HSE06+D3(BJ) predicts that HfSe₆Zr₂ [R-3] has a computed energy band gap of 0.62 eV.
HSE06 gives CdS₃Te₂Zn₄ [R3m] (at 1 GPa) a computed energy band gap of 1.31 eV.
AM05 predicts that Cd₄S₃SeTe₂Zn₂ [C2] (-4.5% biaxial strain in the (001) plane, other dimensions held) has a computed energy band gap of 0.80 eV.
LDA (VWN) predicts that Y3Sc2InN6 [P2/m] has a computed energy band gap of 0.45 eV.
HISS+SOC gives kesterite Ag₂Se₄SiZn a computed energy band gap of 2.36 eV.
PBEsol+D3 gives AlGa₂NP₂ [P3m1] (+1% biaxial strain in the (0001) plane) a computed energy band gap of 0.00 eV.
PBEsol predicts that CInTi₂ MAX phase (-2.25% uniaxial strain along [0001]) has a computed energy band gap of 0.00 eV. In experiments on unstrained CInTi2 (P63/mmc), the band gap is 0 eV (a metal, no gap).
LDA gives CsMgAgTe2 [I-4m2] a computed energy band gap of 1.74 eV.
r2SCAN predicts that PbSiSn₂ [R3m] has a computed energy band gap of 0.00 eV.
HSE06 predicts that ZrIrIn5 [P4/mmm] has a computed energy band gap of 0.00 eV.
HSE06+D3(BJ) gives Al₂Se₅ [C2/m] (-2% uniaxial strain along [010]) (remark: doubtful: the k-points may have missed a band edge, or a crossing of bands) a computed energy band gap of 2.12 eV.
HSE06 predicts that S₄TeZn₅ [R3m] (at 3 GPa) has a computed energy band gap of 1.23 eV.
HISS gives Pb2SnSe2Te [P-3m1] a computed energy band gap of 0.62 eV.
HSE06 gives Bi₄SeTe₅ [R-3m] a computed energy band gap of 0.71 eV.
evGW@r²SCAN predicts that F₅V [P4/n] (at 1.5 GPa) has a computed energy band gap of 9.42 eV.
PBEsol predicts that O₄SiSn [P2/c] has a computed energy band gap of 2.57 eV.
HISS predicts that Hf₂PtTe₆ [P-3m1] has a computed energy band gap of 0.00 eV.
HSE06 gives BaMg₂Sb₂ [I4/mmm] a computed energy band gap of 0.91 eV.
PBEsol gives GeSc₂Se [C2/m] a computed energy band gap of 0.00 eV.
vdW-DF2 gives Be₂S₄SeZn₃ [I-4m2] a computed energy band gap of 2.23 eV.
PBEsol predicts that AgBaSn [P4/nmm] has a computed energy band gap of 0.00 eV.
DD-PBE0+SOC gives TlF [P4/nmm] (at 1 GPa) a computed energy band gap of 3.77 eV.
r2SCAN gives N₂OSi₂ [Cmc2₁] (-1.5% biaxial strain in the (010) plane) a computed energy band gap of 5.88 eV.
rSCAN gives YAlSi [P4/nmm] a computed energy band gap of 0.00 eV.
PBEsol+DMFT gives In₂Pd₃S₂ [R-3m] a computed energy band gap of 0.00 eV.
PBEsol predicts that Ba₂Nb₂O₇ [C2/m] (at 16 GPa) has a computed energy band gap of 2.49 eV.
HSE06 gives Pb₆S₂Se₃ [C2/m] a computed energy band gap of 0.00 eV.
rev-vdW-DF2 predicts that 1T-PdSe₂ (+2% uniaxial strain along [0001]) has a computed energy band gap of 0.00 eV. In experiments on unstrained PdSe2 (layered pentagonal, Pbca), the band gap is 0.49 eV (300 K, photoconductor spectral response).
DD-r²SCANH gives CsHgLiTe₂ [I-4m2] a computed energy band gap of 1.71 eV.
PBEsol predicts that Ag₂Hg₂P₂S₃Se₅ [P1] has a computed energy band gap of 0.95 eV.
HSE06 predicts that CaS2 [I4/mcm] has a computed energy band gap of 2.18 eV.
DD-r²SCANH predicts that scheelite GeO₄Zr (+4.5% biaxial strain in the (001) plane) has a computed energy band gap of 5.85 eV.